Computed values

We ran r2SCAN on Ba2SrIn2O6 [I4/mmm] and found that its electron mass (in the ab plane) is 0.29 m_e and its electron mass (along c) is 0.73 m_e.
When ordered AuIn$_{0.5}$Ga$_{0.5}$ [C2/m] is calculated with r2SCAN, the electrons per atom (filled shells, Ga 4s) is 1.5, the band centre from the Fermi level (filled shells, Ga 4s) is -6.00 eV, the electrons per atom (filled shells, Ga 4p) is 2.0 and the band centre from the Fermi level (filled shells, Ga 4p) is -4.05 eV.
When Cu$_2$GeS$_3$ [Imm2] is calculated with r2SCAN, the mean Bader basin volume (Cu) is 13.5 Å³, the mean Bader basin volume (Ge) is 13.9 Å³ and the mean Bader basin volume (S) is 23.0 Å³.
When Na3Ti2VO6 [P-1] is calculated with r2SCAN+U, the electrons per atom (filled shells, Ti 3d) is 2.1, the band centre from the valence band top (filled shells, Ti 3d) is -4.50 eV, the electrons per atom (filled shells, V 3d) is 3.5, the band centre from the valence band top (filled shells, V 3d) is -1.59 eV, the electrons per atom (filled shells, O 2p) is 5.1 and the band centre from the valence band top (filled shells, O 2p) is -4.96 eV.
When Mn$_3$(AsO$_4$)(OH)$_4$ [Pnma] is calculated with r2SCAN+U, the volume is 10 Å³ per atom. In experiments on it, the volume is 10.31 Å³/atom (293 K, diffraction).
When Nb$_6$Rh$_5$Ir [Immm] is calculated with r2SCAN, the formation energy is -0.5 eV per atom.
When Rb$_2$LiVCl$_6$ [C2/m] is calculated with r2SCAN+U+rVV10 shifted to the HSE06 gap, the refractive index at 589 nm (at 22° from a) is 1.76, the refractive index at 589 nm (nearly perpendicular to the ac plane) is 1.77 and the refractive index at 589 nm (at 21° from c) is 1.78.
When ScIrGaAl4 [P4/mmm] is calculated with r2SCAN, the shear modulus is 71.5 GPa, the Young's modulus is 177 GPa, the Poisson ratio is 0.24, the density is 5.83 g/cm³, the hydrostatic bulk modulus is 113 GPa and the universal anisotropy index is 0.34.
We ran r2SCAN on Pd4Pt3Ag2 [C2/m] and found that its plasma frequency is 4.91 eV, its rms Fermi velocity is 3.29 ×10⁵ m/s, its resistivity times mean free path is 7.89 ×10⁻¹⁶ Ω m², its lowest plasma frequency is 3.47 eV, its highest plasma frequency is 6.11 eV and its resistivity times mean free path along best axis is 5.28 ×10⁻¹⁶ Ω m².
We ran HSE06 on Bi3TiTaO9 [P21] and found that its calculated least direct gap is 4.29 eV, its calculated band gap with spin-orbit coupling is 3.60 eV and its calculated least direct gap with spin-orbit coupling is 3.80 eV.
We ran r2SCAN on Li$_2$Ag$_2$MgF$_6$ [C2/m] and found that its calculated least direct gap is 2.80 eV.
We ran r2SCAN on YMg$_2$ZnSn$_2$ [Pmc2$_1$] and found that its states at the Fermi level is 0.37 per eV per atom.